DFT results

titanium trisulfide (space group P2$_{1}$/m) | vdW-DF-cx | net magnetic moment 0.00 μB per atom
F$_{6}$InRbTl$_{2}$ (space group R-3) | HSE06 | net magnetic moment 0.00 μB per atom
KGaSn2Se6 (space group P1) | r²SCAN+rVV10 | net magnetic moment 0.00 μB per atom
N$_{8}$U$_{9}$ (space group C2/m) | r2SCAN (remark: the magnetic order is undecided) | net magnetic moment 0.00 μB per atom
CoPd (space group P-6m2) | r2SCAN | net magnetic moment 1.14 μB per atom [experiment: CoPd (alloy, Fm-3m): saturation moment per atom = 1.165 μB (magnetic induction)]
Ca$_{2}$La$_{6}$O$_{9}$ (space group P-3m1) | r2SCAN | net magnetic moment 0.00 μB per atom
SrAu2Al2 (space group P4/nmm) | PBE | net magnetic moment 0.00 μB per atom
BaH$_{6}$V$_{2}$ (space group P6/mmm) | r2SCAN | net magnetic moment 0.00 μB per atom